Calculated properties

AgCu2Ru [P3m1, #156]; SevenNet-0 (machine-learned potential) (remark: without LO-TO splitting); top optical phonon 239 cm⁻¹
MoNTi [P3m1, #156]; PET-OMat-S (machine-learned potential) (remark: without LO-TO splitting); top optical phonon 577 cm⁻¹
tetragonal germanium disulphide [I-42d, #122]; DFT-PBEsol (remark: without LO-TO splitting); top optical phonon 396 cm⁻¹
diamond cubic elemental silicon, under 6 GPa pressure; DFT-PBE (remark: without LO-TO splitting); top optical phonon 533 cm⁻¹ [observed: Si (diamond, Fd-3m) at ambient pressure: highest zone-centre phonon 519.5 cm⁻¹ (Raman)]
rhombohedral tetraaluminium tricarbide, uniaxial strain ε = +1.5% along [0001]; DFT-PBEsol (remark: without LO-TO splitting); top optical phonon 826 cm⁻¹ [observed: unstrained Al4C3 (R-3m): highest zone-centre phonon 864.4 cm⁻¹ (powder, Raman)]
alpha-quartz silicon(IV) oxide [P3_121, #152], uniaxial strain ε = +1.2% along [0001]; DFT-PBEsol (remark: without LO-TO splitting); top optical phonon 1143 cm⁻¹ [observed: unstrained SiO2 (P3221): highest zone-centre phonon 1157 cm⁻¹ (1.5 K, infrared reflectivity fit)]
GeHfNi [F-43m, #216]; WC (remark: without LO-TO splitting); top optical phonon 249 cm⁻¹
hexagonal tungsten monocarbide [P-6m2, #187], (0001)-plane biaxial strain: +1%; SevenNet-0 (machine-learned potential) (remark: without LO-TO splitting); top optical phonon 456 cm⁻¹
cubic perovskite sodium trifluorozincate; DFT-PBEsol (remark: without LO-TO splitting); top optical phonon 471 cm⁻¹
tetragonal barium tungsten oxide; PET-OMAD-S (machine-learned potential) (remark: without LO-TO splitting); top optical phonon 910 cm⁻¹ [observed: highest zone-centre phonon 926 cm⁻¹ (scheelite, single crystal, 300 K, Raman scattering)]
AlN2Ru [P-4m2, #115]; DFT-PBEsol (remark: without LO-TO splitting); top optical phonon 753 cm⁻¹
AlAs2NSb2 [I-4m2, #119]; DFT-PBEsol (remark: without LO-TO splitting); top optical phonon 326 cm⁻¹